DFT results

1. MgMn2P2 [P-3m1]: HSE (remark: doubtful) mean atomic volume 19.1 Å^3/atom
2. Cr2MoCo [Fm-3m]: GGA-PBEsol (remark: doubtful) isotropic aggregate VP 6.709 km/s, polycrystalline shear wave velocity 3.508 km/s, Debye temperature from elastic constants 508.2 K
3. Rh₂CdPb₃ [Fmmm]: r²SCAN mean atomic volume 23.4 Å^3/atom
4. Ba₃HfZrTiO₉ [P3m1], +1% biaxial strain in the (0001) plane: HSE calculated lowest direct bandgap 4.233 eV, strain energy 2.997 meV atom⁻¹, mean in-plane stress σ∥ (positive = tensile) 3.413 GPa
5. 3R β-CuCNS [R3m], +2% uniaxial strain along [11-20], other dimensions held: r²SCAN (remark: without LO-TO splitting) maximum zone-center phonon frequency (no LO-TO splitting) 2196 cm⁻¹; vs measured: unstrained CuCNS (3-layer polytype, R3m): highest zone-centre phonon = 2173 cm⁻¹ (powder, Raman)
6. YCo₂SiP [I4mm]: GGA-PBEsol net magnetization 0.10 Bohr magnetons per atom
7. SbP₃S₂Se₄ [Cm]: DFT-LDA (remark: doubtful: the cell and its end members may not have kept one structure) E_mix (ref. P₂SSe₂ and Sb₂SSe₂, both C2/m) 6.073 meV atom⁻¹
8. CdHgTe2 [Pmn21]: PET-MAD-S 1.6 (machine-learned potential) Γ-point frequency of the computational cell's topmost phonon branch 149.3 cm⁻¹, E_mix (ref. CdTe and HgTe, both P42/mnm) 2.152 meV atom⁻¹
9. TiGe [P-6m2]: DFT-LDA N(E) within ~0.2 eV of EF 0.956 states/eV per atom, spin polarisation of the electronic states near the Fermi level 23.69 %, highest spin magnetic moment among all atomic sites 0.714 μB
10. LiYS₂ [I-42d]: r2SCAN+rVV10 electron band mass 0.79 m₀
11. MgCdSSe [P3m1], at 6 GPa: WC electron band mass 0.17 m₀
12. Mg₂Cd₂HgSeTe₄ [Cm], -3% biaxial strain in the (010) plane: HSE minimum optical phonon frequency ω_min at the Γ point (imaginary modes negative) 21.09 cm⁻¹
13. GeSiC [P3m1], at 12 GPa: DFT-LDA mean atomic volume 12.4 Å^3/atom
14. Sc₂InGaN₄ [Amm2], -3.6% uniaxial strain along [100], other dimensions held: HSE calculated E_gap 2.54 eV
15. MgIn₂GeN₄ [I-42m]: HSE12 bulk modulus 157 GPa
16. Ba₂Zn₄AlGaIn₂ [Amm2]: PET-MAD-S 1.6 (machine-learned potential) mean atomic volume 23.8 Å^3/atom
17. HfSnPtSeS₅ [P1]: r2SCAN+rVV10 Γ-point frequency of the computational cell's topmost phonon branch 336.4 cm⁻¹
18. AuCoPd₂As₂ [P-4m2]: PBEsol+SOC net magnetization 0.23 Bohr magnetons per atom
19. LaAgAlIn [F-43m]: MACE-MPA-0 (machine-learned potential) mean atomic volume 23.2 Å^3/atom
20. CsNaZn2P2 [P-3m1]: mTASK directionally averaged hole effective mass (harmonic mean) 0.256 m₀
21. MgZnSi₂SbP₃ [P1]: N12 electron band mass 0.31 m₀
22. MnFeSe2 [P-4m2]: rVV10 Poisson's ratio (Voigt–Reuss–Hill average) 0.300
23. In3Se2S2 [C2/m]: PET-OMat-S (machine-learned potential) mean atomic volume 24.9 Å^3/atom
24. Ca₅AsP₇ [Cm]: WC (remark: doubtful: it includes the strain energy of another functional's geometry) formation energy from the elements -0.94 eV atom⁻¹
25. CdPbC₄N₄S₄ [C2]: r²SCAN (remark: doubtful: it relaxed to a cell whose proportions differ from the given one's by over 8%) calculated lowest direct bandgap 3.247 eV
26. Nb₂GaAl₃ [R-3m]: r²SCAN (remark: without LO-TO splitting) maximum zone-center phonon frequency (no LO-TO splitting) 542 cm⁻¹
27. CsY2TlSe4 [P-6m2], -0.5% uniaxial strain along [0001]: optB88-vdW strain energy 0.155 meV atom⁻¹, σ_uniaxial (tensile > 0) -0.303 GPa
28. Pd3Zn2Al [Cmmm]: r²SCAN formation energy from the elements -0.70 eV atom⁻¹
29. Pd2InTi [P4/mmm]: r²SCAN N(E) within ~0.2 eV of EF 0.538 states/eV per atom, ⟨vF⟩ 3.625 10⁵ m/s
30. Pb4ZnS4Te [Imm2]: HSE mean atomic volume 33.8 Å^3/atom
31. In₂Ga₂S₅Se [C2]: GGA-PBEsol bulk modulus 81 GPa
32. SnSb₂Te₄ [R-3m]: BEEF-vdW minimum optical phonon frequency ω_min at the Γ point (imaginary modes negative) 29.73 cm⁻¹